We ran PET-MAD-S 1.6 (machine-learned potential) on TiGe2O6 (space group C2) (-1.5% uniaxial strain along [001]) and found that its volume is 15.1 Å³ per atom. We ran DFT (LDA) on tetragonal CdNiMn2 (space group #123) and found that its volume is 13.4 Å³ per atom. We ran DFT-PBE on LuNiAu12 (space group Fm-3c) and found that its volume is 19.4 Å³ per atom. We ran PET-MAD-S 1.6 (machine-learned potential) on hexagonal CuBa (space group #194) (biaxially strained by +3.6% in the (11-20) plane) and found that its volume is 36.7 Å³ per atom. In the lab, unstrained BaZrO3 (Pm-3m) shows a volume of 14.73 Å³/atom (diffraction). We ran DFT-PBEsol on cubic BaZrO3 (space group Pm-3m) (-1% biaxial strain in the (111) plane) and found that its volume is 14.5 Å³ per atom. When tetragonal Al3Cu (space group #139) is calculated with DFT-PBEsol, the volume is 14.8 Å³ per atom. We ran DFT-PBE on tetragonal Al2IrRh (space group #123) and found that its volume is 13.6 Å³ per atom. We ran DFT-PBE on TaNbAsP (space group Cm) (-2.25% biaxial strain in the (010) plane) and found that its volume is 16.4 Å³ per atom.